DFT results

PET-OMat-S (machine-learned potential) predicts that TaCoNiSi2 in I-4m2 has an elastic constant C44 of 88.80 GPa.
PET-MAD-S 1.6+D3(BJ) (machine-learned potential) gives YSc2Al2N5 in R3m an elastic constant C44 of 156.1 GPa.
MACE-MPA-0 (machine-learned potential) predicts that SnTaSr2O6 in P4/mmm has an elastic constant C44 of 55.97 GPa, a Poisson's ratio (Hill average) of 0.160, a longitudinal speed of sound in a polycrystal of 4.848 km/s, a transverse speed of sound in a polycrystal of 3.085 km/s and an elastic Debye temperature of 418.4 K.
GFN1-xTB (tight binding) predicts that B2NP in P-6m2 (remark: doubtful: it relaxed to a cell whose proportions differ from the given one's by over 8%) has an elastic constant C44 of 4.17 GPa.
MACE-MPA-0 (machine-learned potential) gives AlZr4C3 in P63/mmc an elastic constant C44 of 125.4 GPa, a Poisson's ratio (Hill average) of 0.227, a longitudinal speed of sound in a polycrystal of 7.820 km/s, a transverse speed of sound in a polycrystal of 4.646 km/s and an elastic Debye temperature of 617.5 K.
PET-OMat-S (machine-learned potential) gives GaInN2 in P3m1 an elastic constant C44 of 61.33 GPa.
SevenNet-0 (machine-learned potential) gives GaSc3N4 in P4/mmm an elastic constant C44 of 122.9 GPa, a Poisson's ratio (Hill average) of 0.267, a longitudinal speed of sound in a polycrystal of 8.946 km/s, a transverse speed of sound in a polycrystal of 5.047 km/s and an elastic Debye temperature of 750.6 K.
GGA-PBEsol predicts that fcc metallic silver has an elastic constant C44 of 55.03 GPa, a Poisson's ratio (Hill average) of 0.362, a longitudinal speed of sound in a polycrystal of 3.942 km/s, a transverse speed of sound in a polycrystal of 1.831 km/s and an elastic Debye temperature of 240.6 K. Experimentally, it has a C44 of 45.4 GPa (fcc, single crystal, 298 K, adiabatic), a Poisson's ratio of 0.38 (fcc), a longitudinal speed of sound of 3700 m/s (298 K, approximate typical value), a transverse speed of sound of 1610 m/s (298 K) and a Debye temperature of 225 K (fcc, bulk value).
CHGNet 0.3.0 (machine-learned potential) gives hafnium germanate in I-4m2 an elastic constant C44 of 14.44 GPa, a Poisson's ratio (Hill average) of 0.422, a longitudinal speed of sound in a polycrystal of 5.707 km/s, a transverse speed of sound in a polycrystal of 2.101 km/s and an elastic Debye temperature of 305.0 K.
PET-OMAD-S (machine-learned potential) gives Sn4PbSe5 in I4/mmm an elastic constant C44 of 9.44 GPa, a Poisson's ratio (Hill average) of 0.308, a longitudinal speed of sound in a polycrystal of 3.442 km/s, a transverse speed of sound in a polycrystal of 1.812 km/s and an elastic Debye temperature of 201.7 K.
GGA-PBEsol gives nickelous oxide in R-3m an elastic constant C44 of 104.5 GPa, a largest spin moment on one atom of 1.263 μB, a Poisson's ratio (Hill average) of 0.345, a longitudinal speed of sound in a polycrystal of 6.790 km/s, a transverse speed of sound in a polycrystal of 3.301 km/s and an elastic Debye temperature of 536.0 K. Experimentally, it has an ordered moment of 1.8 μB (NaCl type, rhombohedrally distorted, for Ni), a Poisson's ratio of 0.28 (single crystal, 298 K, Voigt-Reuss-Hill average of measured pseudocubic elastic constants), a longitudinal speed of sound of 6.58 km/s (trigonal, single crystal, 296 K, Hill average from single-crystal constants, ultrasonic pulse), a transverse speed of sound of 3.614 km/s (trigonal, single crystal, 300 K, Hill average from single-crystal constants, ultrasonic pulse) and a Debye temperature of 571.8 K (trigonal, single crystal, 300 K, from elastic constants, ultrasonic pulse).
LDA gives wurtzite indium monoarsenide in P63mc (remark: doubtful) an elastic constant C44 of 22.45 GPa, a Poisson's ratio (Hill average) of 0.311, a Vickers hardness (empirical estimate) of 3.997 GPa, a longitudinal speed of sound in a polycrystal of 4.081 km/s, a transverse speed of sound in a polycrystal of 2.137 km/s and an elastic Debye temperature of 236.7 K. Experimentally, InAs (F-43m) has a Poisson's ratio of 0.3, a longitudinal speed of sound of 4.28 km/s, a transverse speed of sound of 2.35 km/s and a Debye temperature of 248 K. Experimentally, InAs (sphalerite, F-43m) has a Vickers hardness of 3.3 GPa.
PET-MAD-S 1.6 (machine-learned potential) predicts that Al2NP in P3m1 has an elastic constant C44 of 61.17 GPa.
SevenNet-l3i5 (machine-learned potential) predicts that chalcopyrite CdSnAs2 in I-42d has an elastic constant C44 of 19.71 GPa, a Poisson's ratio (Hill average) of 0.348, a longitudinal speed of sound in a polycrystal of 3.602 km/s, a transverse speed of sound in a polycrystal of 1.740 km/s and an elastic Debye temperature of 188.5 K. Measurements on CdSnAs2 (I-42d) find a transverse speed of sound of 2.06 km/s and a Debye temperature of 223 K (from elastic constants).
PET-OMat-S (machine-learned potential) gives Hg2SSe in P3m1 an elastic constant C44 of 12.87 GPa, a Poisson's ratio (Hill average) of 0.352, a longitudinal speed of sound in a polycrystal of 2.955 km/s, a transverse speed of sound in a polycrystal of 1.411 km/s and an elastic Debye temperature of 153.9 K.
Stillinger-Weber (force field) gives Zn7HgS6Te2 in P3m1 an elastic constant C44 of 25.60 GPa, a Poisson's ratio (Hill average) of 0.346, a longitudinal speed of sound in a polycrystal of 5.405 km/s, a transverse speed of sound in a polycrystal of 2.620 km/s and an elastic Debye temperature of 309.2 K.